| formula | space group | case | observed | theory | remark | result |
|---|---|---|---|---|---|---|
| Be2SnGeAs4 | I-4 | Al on Sn's site | - | HSE06 | - | (0/−) acceptor level above the valence band 0.03 eV; (0/−) acceptor level below the conduction band 1.28 eV |
| Fe₂O₄Y(101̄7) surface | R3̄m | top layer O, then a half-occupied layer of Fe and O | - | r2SCAN | - | outward relaxation of surface O atoms relative to the slab center -0.54 Å |
| HO₆SrTeV(101̄) surface | P2₁/c | top layer O, then O (out of VO), Sr (out of SrO), O (out of SrO), Te, V (out of VO), HO and O, from the bulk band edges | - | r2SCAN | - | E_vac − E_VBM 6.44 eV |
| trigonal HfMo₂O₈ | P3̄1c | C-on-O substitution, on the 12i (0.05, 0.36, 0.8) site | - | HSE06 | - | (4+/3+) transition level above the valence band 2.22 eV; (4+/3+) transition level below the conduction band 2.44 eV; (0/2−) transition level above the valence band 3.85 eV; (0/2−) transition level below the conduction band 0.82 eV |
| Hf(SeO3)2 | P21/c | (001) surface, ending in Se (out of SeO) over O, O (out of SeO) and O | - | r2SCAN | - | surface energy γ 0.31 J/m² |
| Cu₂O₃Sr(101) surface | Cmmm | top layer Cu2O3Sr, then Cu2O3Sr, from the bulk band edges | - | r2SCAN | - | E_vac − E_VBM 4.43 eV |
| alpha-quartz O₂Si | - | complex formed by a Sn-on-Si substitution and a Ge-on-Si substitution | - | PBE0 | - | complex binding energy (positive means attraction) for (Ge_{Si}-Sn_{Si})[0] from Ge_{Si}[0] + Sn_{Si}[0] -0.02 eV; complex binding energy (positive means attraction) for (Ge_{Si}-Sn_{Si})[−] from Ge_{Si}[0] + Sn_{Si}[−] 0.12 eV |
| AuBi₂Pd(101̄1) surface | P3̄m1 | top layer a half-occupied layer of Pd, then Bi | - | r2SCAN | - | electron work function 4.41 eV |
| BaO₆Ta₂(110) surface | Pbam | top layer a half-occupied layer of Ba, then O | - | r2SCAN | - | average surface stress (f_xx + f_yy)/2 (positive in tension) 1.2 N/m |
| P₂Sr₂Zn | Cmc2₁ | antisite Zn on the P sublattice, at (0, 0.17, 0.72), Wyckoff 4a | - | DD-RSH-CAM | further charges may be stable | (3+/+) transition level above the valence band 0.38 eV; (3+/+) transition level below the conduction band 1.29 eV; (+/0) donor level above the valence band 0.71 eV; (+/0) donor level below the conduction band 0.96 eV; (0/−) acceptor level above the valence band 1.07 eV; (0/−) acceptor level below the conduction band 0.60 eV |
| Co2CrGa | Fm-3m | neutral Cr vacancy, Cr-rich | - | r2SCAN | ends as Co on Cr's site beside a vacancy of Co | E_f 1.10 eV |
| BaCo2Ge2 | I4/mmm | neutral Co vacancy, Co-rich | - | r2SCAN | - | E_f 0.49 eV |
| Ag2HgGeS4 | Pc | Hg on Ge's site, in the growth that favours it most | - | r2SCAN with HSE06 band edges | - | E_form (E_F at midgap) 1.64 eV |
| ScAlCO | P63mc | Sc vacancy, in the growth that favours it most | - | r2SCAN with HSE06 band edges | further charges may be stable | E_form (E_F at midgap) 4.75 eV |
| Ba3CaIr2O9 | C2/c | neutral Ir vacancy, Ir-rich | - | r2SCAN | - | unrelaxed defect formation energy 8.21 eV; net moment change 0.7 Bohr magnetons |
| AgNO3 | R3c | Co on Ag's site | - | HSE06 | further charges may be stable | (+/0) donor level above the valence band 3.06 eV; (+/0) donor level below the conduction band 0.52 eV |
| Ge₆Mn₆Zr | P6/mmm | dilute P solute | - | r2SCAN | it replaces Ge; with a chemical potential of 0.0 eV for the replaced atom | solution energy relative to the elemental solute -0.63 eV |
| 4H-CSi | - | complex formed by a P-on-Si substitution and a Be-on-Si substitution | - | HSE06 | - | complex binding energy (positive means attraction) for (Be_{Si}-P_{Si})[0] from Be_{Si}[−] + P_{Si}[+] 0.58 eV; complex binding energy (positive means attraction) for (Be_{Si}-P_{Si})[−] from Be_{Si}[2−] + P_{Si}[+] 1.00 eV |
| Bi₂CaO₆(101) surface | P4₂/mnm | top layer O, then BiO | - | r2SCAN | - | surface energy γ 1.02 J/m² |
| GaInO₄Zn | P2/m | complex formed by an In vacancy defect and a Hf-on-In substitution, ordered alloy structure | - | HSE06 | the host may rearrange around Hf_In–v_In(+1); Hf_In–v_In can rearrange into a lower defect; shallow levels aren't counted | highest stable charge state 1 e |
| HgP₂(0001) surface | R3m | top layer Hg, then P, from the bulk band edges | - | HSE06 | - | E_vac − E_VBM 5.09 eV |
| As₄Sr₃ | Fdd2 | - | volume 28.30 Å³/atom (diffraction) | r2SCAN+rVV10 | - | mean atomic volume 28.3 Å³ per atom |
| CaO₆Y₂Zr | R3 | Zr vacancy defect | - | r2SCAN with HSE06 band edges | - | no. of unpaired electrons for defect charge -3 1; no. of unpaired electrons for defect charge -4 0.00 |
| AsCdGeP(001) surface | Cc | top layer a half-occupied layer of AsP, then CdGe, from the bulk band edges | - | r2SCAN | - | E_vac − E_VBM 5.22 eV |